{"compound": "Cd6S2SeTe3", "space_group": "P3m1", "system": "neutral Se-on-Te antisite (site 1 of 3), 36-atom cell", "method": "DD-RSH-CAM", "theoretical widest gap near the Fermi level [eV]": 1.236, "theoretical gap between filled and empty levels [eV]": 1.236}
{"compound": "Ba₃MnSn₂O₉", "space_group": "P-3m1", "system": "neutral missing tin atom, 30 atoms/cell", "method": "HSE", "remark": "doubtful", "theoretical widest gap near the Fermi level [eV]": 0.719}
{"compound": "Ca₂SbAt", "space_group": "R-3m", "system": "neutral helium interstitial, 28 atoms/cell", "method": "HSE", "theoretical widest gap near the Fermi level [eV]": 1.913, "theoretical gap between filled and empty levels [eV]": 1.913}
{"compound": "ordered In₀.₇₅Al₀.₂₅Sb", "space_group": "R3m", "method": "TM", "theoretical widest gap near the Fermi level [eV]": 0.287, "theoretical gap between filled and empty levels [eV]": 0.287}
{"compound": "LiNi₂IO₆", "space_group": "R3", "system": "neutral missing lithium atom, 40 atoms/cell", "method": "r²SCAN", "theoretical widest gap near the Fermi level [eV]": 1.722, "theoretical gap between filled and empty levels [eV]": 0.000}
{"compound": "HP2-silicon(IV) sulfide", "method": "DD-RSH-CAM", "theoretical widest gap near the Fermi level [eV]": 4.743, "theoretical gap between filled and empty levels [eV]": 4.743}
{"compound": "In3AlAs3Sb", "space_group": "Pmm2", "system": "neutral In vacancy (next to 3 As and 1 Sb), 32-atom cell", "method": "HSE", "theoretical widest gap near the Fermi level [eV]": 0.247, "theoretical gap between filled and empty levels [eV]": 0.000}
{"compound": "ordered PbSe₀.₅Te₀.₅", "space_group": "Pm", "system": "antimony-on-tellurium substitution (site 3 of 3), 1-in-6 replacement", "expt.": "undoped PbSe0.5Te0.5 (alloy, Fm-3m): band gap 0.3 eV (300 K, optical gap)", "method": "optB88-vdW", "theoretical widest gap near the Fermi level [eV]": 0.315, "theoretical gap between filled and empty levels [eV]": 0.000}
{"compound": "Ag₂HgSiS₄", "space_group": "Pmn2₁", "method": "HSE", "theoretical widest gap near the Fermi level [eV]": 1.691, "theoretical gap between filled and empty levels [eV]": 1.691}
{"compound": "Sc4InGaN6", "space_group": "Pm", "system": "O substituting for N (next to 1 In and 5 Sc), 1 in 12", "method": "HSE", "theoretical widest gap near the Fermi level [eV]": 1.960, "theoretical gap between filled and empty levels [eV]": 0.000}
{"compound": "K₄ZnSb₂", "space_group": "R-3m", "method": "MVS", "theoretical widest gap near the Fermi level [eV]": 1.877, "theoretical gap between filled and empty levels [eV]": 1.877}
{"compound": "La2GeBr2", "space_group": "P-3m1", "system": "neutral Br-on-La antisite, 35-atom cell", "method": "r2SCAN+rVV10", "theoretical widest gap near the Fermi level [eV]": 0.286, "theoretical gap between filled and empty levels [eV]": 0.286}